First-principles data

Measurements on CaF2 (Fm-3m) at ambient pressure find a = 5.451 Å. Measurements on CaF2 (cubic, Fm-3m) at ambient pressure find a density of 3.18 g/cm³ (293 K). Within DFT-PBEsol, fluorite CaF₂ (under an applied pressure of 2.5 GPa) is found to have a lattice parameter along the a axis of 5.378 angstrom, a calculated density of 3.334 g/cc, an average nearest-neighbor distance of 2.329 angstrom and a shortest interatomic distance involving Ca of 2.329 angstrom.

tetragonal AsIn₂Sb [P-4m2] (+3% [001] uniaxial strain, lateral dimensions fixed) was studied in MACE-MPA-0 (machine-learned potential), where its elastic strain energy equals 5.225 meV/atom and its uniaxial stress (tension positive) equals 1.680 GPa.

Within DFT-PBEsol, CuPt-ordered AsGa₂P (biaxially strained by -1.5% in the (11-20) plane) is found to have an elastic strain energy of 5.110 meV/atom and a mean in-plane stress σ_∥ (positive = tensile) of -2.593 GPa.

Within DFT-PBE, orthorhombic CdSTe₄Zn₄ [Imm2] is found to have a lattice parameter along the a axis of 4.333 angstrom, a lattice parameter b of 21.50 angstrom, a length of lattice vector c of 6.117 angstrom, a calculated density of 5.340 g/cc and an average nearest-neighbor distance of 2.567 angstrom.

orthorhombic As₃Ga₂In [Imm2] was studied in MACE-MPA-0 (machine-learned potential) (remark: without LO-TO splitting), where its highest-frequency Γ mode without LO–TO splitting equals 243 cm-1.

rhombohedral SeSrTeZn [R3m] was studied in DFT-PBEsol, where its V/N equals 26.6 A^3/atom.

W2Al [P42/mnm] was studied in DFT-PBEsol, where its calculated electronic band gap equals 0.00 eV.

As measured, Sn (α (gray tin), Fd-3m) at ambient pressure has a band gap of 0.0 eV (zero-gap). Sn [Fd-3m] (at 8 GPa) was studied in DFT-PBE, where its calculated electronic band gap equals 0.00 eV.

Within rev-vdW-DF2, monoclinic Ge₄SSe₄Sn [C2/m] is found to have a V/N of 23.6 A^3/atom.

hexagonal GaInLu₂O₆ [P-6m2] was studied in DFT (r2SCAN), where its ΔE_f equals -2.88 eV per atom.

ZnGa2Te4 [Fmm2] was studied in PBE+D3, where its total energy with respect to the I-4-ordered phase equals 9.079 meV/atom.

orthorhombic AlN₂W [Pmm2] was studied in DFT (LDA), where its density of electronic states g(E) within roughly 0.2 eV on either side of the Fermi level equals 0.234 states/eV per atom and its average Fermi velocity equals 5.356 10⁵ m/s.

Within DFT (r2SCAN), tetragonal GeLuO₈SiTa [I-4m2] (remark: doubtful) is found to have a direction-averaged hole mass m_h (harmonic mean) of 1.618 m_e.

Experimentally, Mo2Se3Te (alloy, P63/mmc) has an optical gap of 1.42 eV (1 layer, photoluminescence peak). trigonal Mo₂Se₃Te [P3m1] was studied in GW (G₀W₀@PBE), where its calculated minimum direct energy gap equals 1.448 eV.

Within MACE-MPA-0 (machine-learned potential), cubic Ag₃Ti [Pm-3m] is found to have a ΔE_f of 0.21 eV per atom.

Ga5Al3Se8 [P3m1] (+2% biaxial strain in the (0001) plane) was studied in HSE06@PBE, where its calculated minimum direct energy gap equals 1.472 eV.